In2GaAlSb4 in Pmm2 was studied in PBEsol, where its enthalpy of formation equals -0.08 eV per atom. Sr13Co2Al12 in C2/m was studied in PBE, where its mean atomic volume equals 29.2 Å^3/atom. TlCu2Br3 in Cmcm was studied in AM05 (remark: without LO-TO splitting), where its ω_max(Γ) equals 217 cm⁻¹. HfMoO4 in P21 was studied in PBE, where its mean atomic volume equals 11.1 Å^3/atom. Within r2SCAN, WMo in Ama2 (+1.6% biaxial strain in the (010) plane) is found to have a longest center-to-vertex distance in the W coordination polyhedron of 3.149 Å and a lattice strain perpendicular to the (010) planes of -1.406 %. TaSi2 in Fddd was studied in LDA, where its Fermi-level density of states equals 0.319 states/eV per atom. Within r2SCAN, RuPtNiSi6 in P3m1 is found to have a N(E) within ~0.2 eV of EF of 0.233 states/eV per atom. NaAuC2N2 in R-3 (at 5 GPa) was studied in SevenNet-l3i5 (machine-learned potential), where its mean atomic volume equals 15.3 Å^3/atom. GeTaCSn in Pmm2 was studied in r2SCAN (remark: doubtful: it includes the strain energy of another functional's geometry), where its enthalpy of formation equals 0.54 eV per atom. Within PET-OMat-S (machine-learned potential), KEuPt2As2 in P-3m1 is found to have a lowest zone-centre optic mode frequency (negative when imaginary) of 41.39 cm⁻¹. GaBNSb in Pmn2_1 was studied in PBEsol (remark: without LO-TO splitting), where its ω_max(Γ) equals 908 cm⁻¹. HGaO2 in P2_13 was studied in PBE, where its enthalpy of formation equals -1.43 eV per atom. When HGaO2 (Pnma) is measured, the formation enthalpy is -705.1 kJ/mol (powder, from solubility measurements and heat-capacity entropy). Nb2CSi in Pmmn (under 12 GPa pressure) was studied in PBE, where its unit-cell parameter a equals 3.062 Å, its lattice constant b equals 4.692 Å, its lattice constant c equals 7.504 Å, its theoretical density equals 6.960 g cm⁻³ and its avg. NN distance rNN equals 2.221 Å. Within r2SCAN, ceria (CeO2) is found to have a mean atomic volume of 13.4 Å^3/atom. Measurements on it find a volume of 13.18 Å³/atom (298 K, diffraction). Cs2Pb2Cl5Br in Cmmm (+4.5% shear strain between [010] and [100]) was studied in PBEsol, where its strain energy equals 0.702 meV atom⁻¹ and its τ_shear equals 0.141 GPa. GaZr in P-6m2 was studied in r2SCAN, where its mean atomic volume equals 19.9 Å^3/atom. Experiment gives GaZr (I41/amd) a volume of 19.20 Å³/atom (diffraction). InGaAl2Sb4 in P3m1 (P3m1-ordered, unlike-pair fraction 30%) was studied in PBEsol, where its mean atomic volume equals 30.4 Å^3/atom. GaNbC2 in P6_3mc was studied in PBE, where its lowest zone-centre optic mode frequency (negative when imaginary) equals 88.11 cm⁻¹. Hf3TiO8 in P4/mmm was studied in PBE, where its mean atomic volume equals 10.5 Å^3/atom. ReC2 in P63/mmc was studied in PET-OMAD-S (machine-learned potential) (remark: without LO-TO splitting), where its ω_max(Γ) equals 690 cm⁻¹. Within PBE, CoMoRuAu in F-43m (under 2 GPa pressure) (remark: doubtful) is found to have a N(E) within ~0.2 eV of EF of 1.374 states/eV per atom. Within mBJ, Ca2TiZrO6 in P4/mmm (under 4 GPa pressure) is found to have an average electron effective mass of 0.75 m0. Nb2AsP in Imm2 (biaxial ε∥ = +1%, (100) plane) was studied in PBEsol, where its unit-cell parameter a equals 3.327 Å, its lattice constant b equals 3.437 Å, its lattice constant c equals 11.56 Å, its theoretical density equals 7.330 g cm⁻³, its avg. NN distance rNN equals 2.548 Å and its minimum distance from As to its nearest neighbors equals 2.595 Å. 3C-GeC was studied in HSEsol, where its calculated minimum direct band gap equals 4.565 eV.